Computed values

rhombohedral thorium nitride fluoride (ThNF) in #166 | DFT-r2SCAN | computed bandgap energy: 2.50 eV [expt.: band gap = 3.0 eV (approximate experimental value)]
tetragonal K₂SrCaBi₂ in #115 | DFT-PBE | computed bandgap energy: 0.72 eV
hexagonal LaMn₃Ni₃ in #194 | DFT-r2SCAN | computed bandgap energy: 0.00 eV
rhombohedral Mg₃(O₂)₄ in #166 | DFT-HSE06 | computed bandgap energy: 0.08 eV
rhombohedral TiVO₂ in #166, without spin polarization | DFT-PBE | computed bandgap energy: 0.00 eV
orthorhombic cesium strontium bromide (CsSrBr₃) in #62 | r2SCAN+rVV10 | computed bandgap energy: 5.26 eV
tetragonal zinc dicyanide (Zn(CN)₂) in #102 | DFT-HSE06 | computed bandgap energy: 7.61 eV
orthorhombic Li₇MgN₃ in #38 | DFT-HSE06 | computed bandgap energy: 1.48 eV